Calculated properties

Nb-Mo-Co compound NbMoCo10 (space group R-3) by DFT (PBEsol) (remark: doubtful) → magnetization M 0.91 μB per atom
AgTiS2 (silver titanium sulfide) (space group R3m), on the lattice of AgZrS2 by r2SCAN meta-GGA → magnetization M 0.25 μB per atom
VSnSe4 (vanadium tin selenide), two-dimensional crystal by vdW-DF-cx (remark: doubtful) → magnetization M 0.15 μB per atom
Cu-Ni compound Cu3Ni5 (space group I4/mmm) by DFT (PBE) → magnetization M 0.23 μB per atom
LiMnO2 (lithium manganese oxide) (space group Fddd), -0.75% biaxial strain in the (001) plane by RPBE → magnetization M 0.00 μB per atom
Ba2NiMoSe6 (barium nickel molybdenum selenide) (space group Fm-3m), at 6 GPa by DFT (PBE) (remark: doubtful) → magnetization M 0.14 μB per atom
CoCu (space group P-6m2), +1.6% uniaxial strain along [11-20], other dimensions held by DFT (PBEsol) → magnetization M 0.84 μB per atom
rutile F2Fe (space group P42/mnm), +1% uniaxial strain along [100] by DFT (PBE) → magnetization M 0.00 μB per atom [experiment: F2Fe (amorphous): saturation moment per atom = 1.3 μB (film, approximate; saturated at high field, below 21 K, magnetization)]
TiTaCo6 (space group P4/mmm) by DFT (PBEsol) → magnetization M 0.54 μB per atom
Pr2MnTiO6 (praseodymium manganese titanium oxide) (space group Fm-3m) by DFT (PBEsol) (remark: not the ground state; doubtful) → magnetization M 0.63 μB per atom
LiMg2Mn3O8 (space group R3m) by LAK → magnetization M 0.57 μB per atom
BiFeO3 (bismuth iron oxide) (space group R3c), +1.5% biaxial strain in the (0001) plane, other dimensions held by LDA+U (remark: not the ground state) → magnetization M 1.00 μB per atom [experiment: BiFeO3 (perovskite): saturation moment per atom = 0.01 μB (in a saturating field, 5 K, weak ferromagnetism of canted antiferromagnet, epitaxial film, SQUID magnetometry)]
Fe2Ga (space group Cmmm) by revPBE → magnetization M 0.00 μB per atom
KMnHfF7 (potassium manganese hafnium fluoride) (space group Cmcm) by PBE+U → magnetization M 0.50 μB per atom
CsKMoF6 (cesium potassium molybdenum fluoride) (space group F-43m), +2.4% uniaxial strain along [111] by DFT (PBE) → magnetization M 0.22 μB per atom
Li2MgMn3O8 (space group R-3m), -1.6% biaxial strain in the (0001) plane by DFT (PBE) → magnetization M 0.64 μB per atom [experiment: Li2MgMn3O8 (P4332): net moment = 0.643 μB/atom (roughly, at 1.8 K, by magnetisation measurements, on a polycrystal)]